DFT results

Formula & Space group & Case & Functional & Remark & Result & measured \\
\hline
Kr–Sr pair (neutral atoms, isolated) & - & lowest state found, referenced to the free atoms & scalar-relativistic PBE0 & not checked against measurements & interaction energy at a separation of 0.3 Å 8694.3 eV; interaction energy at a separation of 0.35 Å 5863.2 eV; interaction energy at a separation of 0.4 Å 4062.9 eV; interaction energy at a separation of 0.45 Å 2937.9 eV; interaction energy at a separation of 0.5 Å 2190.7 eV; interaction energy at a separation of 0.6 Å 1177.5 eV & - \\
gas-phase reaction [ScBr3]2 → 2 ScBr3 & - & - & a collision-limit estimate on r2SCAN-D4//PBE0-D3(BJ) & not checked against measurements & maximum possible log10 k∞ at 200 °C, k∞ in s⁻¹ -1.8; maximum possible log10 k∞ at 300 °C, k∞ in s⁻¹ 1.9; maximum possible log10 k∞ at 400 °C, k∞ in s⁻¹ 4.4 & - \\
clean (0001) surface of cobalt & - & surface Co atom (bonded to 9 Co, and to O of the adsorbate; 0.1 Å above the adsorbate-free surface's top heavy atom; one of 4 alike) beside reacted H2O2 (split into 2 × OH (on Co)), θ = 1.19 nm⁻² & r2SCAN ΔSCF on r2SCAN+rVV10 geometries & its calibration, in a metal, may not carry over; other products may be lower; about the mean of a spin-split line & BE(Co 2p3/2) relative to the Fermi edge with single-line experimental calibration 778.33 eV & - \\
Ni5P4 & P63mc & - & rev-vdW-DF2 & - & mean atomic volume 12 A^3/atom & volume 12.20 Å³/atom (293 K, diffraction) \\
amorphous InGaZnO4 of low density (5.24 g/cm³) & - & In atom (bonded to 5 O and 1 H; to 5 O without the defect; 1.96 Å from the defect) at interstitial H (charge -1; as H on metal; nearest metals Ga at 1.6 Å, In at 2.0 Å, Ga at 2.9 Å, Ga at 3.1 Å and Ga at 3.1 Å) & LAK on r2SCAN geometries & such values missed their lab check, which had only other elements; a learned potential made the glass; usually not the lowest form at this charge; the sign means little, as η is near 1 & quadrupole coupling constant C_Q of ¹¹⁵In 107 MHz & - \\
wurtzite GaN doped with 8.33% La on the cation sites & - & biaxially strained (+2%) (0001) film, single Ga44La4N48 SQS, coherent polarization reversal through the layered hexagonal phase & HSE06 on r2SCAN+rVV10 geometries & - & calculated VBM–CBM gap (at the transition state) 2.7 eV & - \\
a shorted capacitor of wurtzite Al0.67Sc0.33N (0001) between Mo(110) electrodes & - & 8 cation planes thick, ordered alloy with zigzag chains of the rarer cation, bcc Mo strained to fit the film, abrupt single-domain model, with 1 N added for each outermost cation at its top interface, polarized toward the top interface & HSE06 band edges on the r2SCAN+rVV10 line-up & this method missed its lab check & electron Schottky barrier height with polarization pointing away from the interface 1.46 eV; electron injection barrier at the electrode to which the polarization points 2.39 eV; hole Schottky barrier height with polarization pointing away from the interface 2.86 eV; p-type Schottky barrier with polarisation pointing towards the interface 1.93 eV & - \\
C2H5 transfer from adsorbed Al(N(CH3)2)(C2H5) to the Al-terminated Al3Ti(110) surface leaving adsorbed Al(N(CH3)2) & - & - & optB88-vdW//rev-vdW-DF2 & this method puts whole depositions too far uphill & reaction energy relative to isolated adsorbed species, without coadsorbate interactions 0.93 eV & - \\
alpha-aluminium oxide & R-3c, rhombohedral & Cr-for-Al substitution, total magnetic moment 3 μB for q = 0 and 4 μB for q = -1 & r2SCAN meta-GGA & - & configuration coordinate displacement ΔQ for the 0/-1 transition 1.65 amu^½ Å; peak atomic displacement for the 0/-1 charge-state pair 0.15 angstrom & - \\
interface between two C11b MoSi2(110) slabs with an interlayer of 28.2 O atoms per nm² & - & sequence from the lowest layer up, close-packed atomic rows parallel to each other & r2SCAN meta-GGA & an idealized interface; a lower structure may exist & Bader charge transfer per unit area, O (positive when the O donates electrons) -46.7 e/nm² & - \\
Y,F-codoped monoclinic HfO2 (P21/c) with Y on 6.25% of cation sites and F on 3.12% of anion sites & - & fully relaxed, single Hf30Y2O62F2 SQS & r2SCAN+rVV10 & - & mean Z* of Y 3.92 e; mean Z* of Hf 5.11 e; mean Z* of O -2.55 e; mean Z* of F -1.52 e & - \\
the reaction cyclo[CCHCHCHCH]* + O* → cyclo[CCCHCHCH]* + OH* on Rh(211) & - & - & optB88-vdW//rev-vdW-DF2 & the same calculation in rev-vdW-DF2 missed its lab check & activation energy relative to the separately adsorbed reactants 1.57 eV & - \\
2-atom W cluster on the bare, p(2×2)-reconstructed Si(100) surface with buckled dimers & - & lowest-lying isomer found, unreacted with the support & HSE06+D3(BJ)//r2SCAN+rVV10 & the same calculation in r2SCAN+rVV10 missed its lab check; may include a change of the surface itself; rests on an intact structure that is metastable against reacting with the surface; the program warned about an electronic state & Eb/n relative to isolated adatoms (positive = attractive) 0.54 eV; E_(N−1) + E1 − EN (adsorbed clusters and isolated adatom) 1.07 eV; Eb/n relative to isolated gas-phase atoms (positive = bound) 5.89 eV & - \\
Hf0.5Zr0.5O2:Gd (6.25 cat%) in the monoclinic P21/c phase with compensating V_O on 1.56% of sites & - & fully relaxed, single Hf15Zr15Gd2O63 SQS & r2SCAN meta-GGA & not checked against measurements & ε∞ (mean) 4.62 & - \\
GaAl7N8 & Cm & Sb on Ga's site, an ordered alloy & HSE06 hybrid DFT & the host's gap may be too narrow & (0/2+) thermodynamic transition level above the valence band edge 3.20 eV; (0/2+) thermodynamic transition level below the conduction band edge 2.03 eV & - \\
gas-phase reaction Pt(CH2CHCH2)2 → Pt + CH2CHCH2CH2CHCH2 & - & - & r2SCAN+rVV10//PBE0-D3(BJ) & the same calculation in ωB97M-V missed its lab check on main-group barriers; the saddle lies below the separated products; the products need a change of spin & enthalpy of activation at 298 K for a single step 212.3 kJ/mol & - \\
a free-standing (001) film of 6 cation layers cut from polar orthorhombic (Pca21) HfO2 & - & polar axis c, with 3 H2O taken up on each face and 1 × (H⁺ taken off on the positive face and H⁺ added on the negative face) per 26 Å² cell & r2SCAN on r2SCAN+rVV10 geometries & not checked against measurements & surface energy (mean of both faces, relative to the crystal and free H2O at 0 K) -0.6 J/m²; E − E_ref (ref.: bulk monoclinic P21/c with isolated H2O at 0 K) -91.1 meV per cation; bulk energy difference ΔE, parent phase minus monoclinic (P21/c) phase 61.7 meV per cation & - \\
zircon-type hafnium orthosilicate & - & Al-for-Si substitution, charge state +1, total spin 1, approximate point group C2 & r2SCAN on HSE06 geometries & a lower, rearranged state exists & integrated spin density summed over all Al sites -0.01 electrons; integrated spin density summed over all Hf sites -0.05 electrons; integrated spin density summed over all O sites 2.07 electrons; integrated spin density summed over all Si sites -0.01 electrons & - \\
gaseous TiS⁻ & - & doublet, anion of: titanium monosulfide & PBE0-D3(BJ)//ωB97X-D3(BJ) & - & E_elec(S = 3/2) − E_elec(S = 1/2) 0.30 eV & - \\
gas-phase reaction Al(N(CH3)2)2(iPr-amd) → AlH(N(CH3)2)(iPr-amd) + CH3NCH2 & - & iPr-amd: N,N'-diisopropylacetamidinate & rev-vdW-DF2//PBE0-D3(BJ) & the same calculation in ωB97M-V missed its lab check on main-group barriers & enthalpy of activation at 298 K for a single step 194.3 kJ/mol & - \\
OH-terminated α-cristobalite SiO2(101) with 4.9 single Si-OH groups per nm² & - & band of the Si-O stretch of OH bonded to Si (mixed with the motion of the slab's own bonds; one mode per cell) at the reacting site after the step O-H* + GaMe3 → O-GaMe2* + CH4, simulation cell of 1.6 nm² & rev-vdW-DF2 & the product may have lower forms & mean bond distance of the stretching bonds 1.642 angstrom & - \\
N–Ne pair (neutral atoms, isolated) & - & lowest state found, referenced to the free atoms & scalar-relativistic MP2 & not checked against measurements & interaction energy at a separation of 0.07 Å 9171.2 eV; interaction energy at a separation of 0.1 Å 5468.1 eV; interaction energy at a separation of 0.125 Å 3836.9 eV; interaction energy at a separation of 0.15 Å 2817.8 eV; interaction energy at a separation of 0.2 Å 1684.1 eV; interaction energy at a separation of 0.25 Å 1114.0 eV & - \\
B-tantalum(V) oxide & - & F-for-O substitution, 8f Wyckoff site, 2 Ta neighbours, mean distance 1.92 Å & DD-RSH-CAM & this method missed its lab check & (0/+) thermodynamic transition level above the valence band edge 5.13 eV; donor ionization energy (0/+) 0.52 eV & - \\
the gas-phase dissociative ionization e⁻ + InMe2(CH2Ph) → InMe(CH2Ph) + CH3⁺ + 2 e⁻ & - & - & B2GP-PLYP-D3(BJ)//ωB97X-D3(BJ) & not checked against measurements & 0 K thermochemical threshold energy 12.35 eV & - \\
interstitial H atom beneath the ScSi(010) surface with Sc termination & - & axes c < a < b, 1.7 H atoms/nm², most stable site up to 2.15 Å deep & rev-vdW-DF2 & - & height of H relative to the top atomic plane of the clean surface -1.85 angstrom; minimum H–Si interatomic distance 1.84 angstrom; minimum H–Sc interatomic distance 1.92 angstrom; H Bader charge -0.65 e & - \\
nickel disilicide & Fm-3m, cubic & Ge in an interstitial position & RPBE & not checked against measurements; the real crystal may never be dilute in its defects & formation energy above that of the most favorable Ge site, at the Ni-rich extreme where the formation energy of a native defect falls to zero 4.14 eV; formation energy above that of the most favorable Ge site, at the Si-rich extreme where the formation energy of a native defect falls to zero 3.48 eV; defect formation energy relative to the lowest-energy Ge site, with chemical potentials halfway between their extremes 3.81 eV & - \\
a-Ga2O3 & - & Ga atom (bonded to 5 O; 3.58 Å from the defect) at interstitial H (charge -1; as H on metal; nearest metals Ga at 1.5 Å, Ga at 1.9 Å, Ga at 2.9 Å, Ga at 3.2 Å and Ga at 3.3 Å) & HSE06 on r2SCAN geometries & such values missed their lab check; a learned potential made the glass; usually not the lowest form at this charge & ⁷¹Ga quadrupolar coupling constant C_Q 14.5 MHz & - \\
bare ruthenium(0001) & - & reaction CCTBA → Co2(CO)6* + C6H10* (CCTBA = dicobalt hexacarbonyl tert-butylacetylene), in-plane cell area 1.01 nm², pressure of the gas 10 Pa & transition-state theory on rev-vdW-DF2//r2SCAN+rVV10 & this method missed its lab check on sticking probabilities; a higher saddle may lie on the way; crowded by its periodic images; the adsorbed molecule has a nearly broken bond; the saddle covers only part of the step; the saddle may be that of another motion; with estimated vibrations & log k (base 10, k in s⁻¹) for the surface reaction from the adsorbed state at 250 °C 7.2 & - \\
gas-phase dissociative electron attachment e⁻ + Ru(allyl)I → Ru(allyl)⁻ + I & - & - & PBE0-D3(BJ)//ωB97X-D3(BJ) & not checked against measurements; a ground state's spin is unsure; lacks the spin-orbit correction & 0 K thermochemical threshold energy 3.00 eV & - \\
one ruthenium atom on an unsupported 1H-phase MoSe2 monolayer with one selenium vacancy on the upper side & - & adsorbed from above, 80-atom sheet supercell & HSE06+rVV10 on r2SCAN+rVV10 geometries & - & E_HOMO vs. vacuum level on the side with the atom -5.46 eV; lowest unoccupied level relative to vacuum on the atom side -3.86 eV & - \\
HF on GaN(0001), top Ga atoms three-quarters NH2-terminated and one-quarter NH3-terminated & - & molecular adsorption, coverage 0.95 nm⁻² & RPBE-D3//r2SCAN+rVV10 & not checked against measurements; the slab has an unscreened polarization field; at best metastable, as a reacted form is lower in r2SCAN+rVV10 & energy of adsorption, negative when adsorption is favorable -0.42 eV & - \\
osmium & P63/mmc, hexagonal & interstitial H diffusion, rate-limiting transition state for 3D diffusion, H adjacent to 3 Os & r2SCAN meta-GGA & - & lower vibrational energy ħω of H perpendicular to the migration path (host atoms fixed) 238 meV; higher vibrational energy ħω of H perpendicular to the migration path (host atoms fixed) 245 meV & - \\